Calculated properties

We ran DFT (PBEsol) on LaMn₂Si₂C [#123] ((100)-layered antiferromagnetic order) and found that its net magnetization is 0.0 μ_B/atom.
When barium lithium antimonide (BaLi₄Sb₂) [#166] is calculated with MACE-MPA-0 (machine-learned potential), the atomic volume is 25 Å3/atom.
When the Re-Pt-Zn compound RePt₆Zn [#123] is calculated with DFT (r2SCAN), the D_calc is 19.72 g/cc, the nearest-neighbor distance averaged over all atoms is 2.745 angstrom, the a is 3.912 angstrom, the c-axis length is 7.825 angstrom and the average distance from the Re site to its 12 nearest neighbors is 2.747 angstrom.
When Ca6Ga2O [Fm-3m] is calculated with SevenNet-l3i5 (machine-learned potential), the lowest q = 0 optical phonon frequency ν_opt (minus sign if imaginary) is -97.69 1/cm.
We ran LAK on CaV2O6 [P-31m] and found that its calculated direct band gap is 2.224 eV.
When vanadium nickel germanide (VNi₆Ge₆) [#191] is calculated with PBEsol+SOC, the net magnetization is 0.1 μ_B/atom.
When orthorhombic BeSiN₂ is calculated with DFT (r2SCAN), the effective mass of electrons is 0.48 m₀.
When YAgSeTe [#166] is calculated with hybrid DFT (HSE06), the calculated band-gap energy is 2.3 eV.
We ran BLYP on the Mg-In-Sn-Pb compound MgInSnPb [#99] and found that its formation energy per atom is 0.0 eV per atom.
We ran hybrid DFT (HSE06) on the Ag-Cd-In-Ga compound Ag₂Cd₂InGa [#6] (remark: doubtful: it relaxed to a cell whose proportions differ from the given one's by over 8%) and found that its mean density of states in a window of roughly ±0.2 eV centred on E_F is 0.286 states/eV per atom.
We ran BLYP on the Ag-Al-Ga compound Ag₈Al₃Ga₃ [#6] (Pm site ordering, fraction of unlike pairs = 67%) (remark: doubtful: it includes the strain energy of another functional's geometry) and found that its formation energy per atom is 0.1 eV per atom.
Experimentally, CF4 (C2/c) has a volume of 13.32 Å³/atom (diffraction). When α-CF₄ [#15] is calculated with HSE06+D3 (remark: doubtful: two programs disagree under rVV10), the atomic volume is 13 Å3/atom.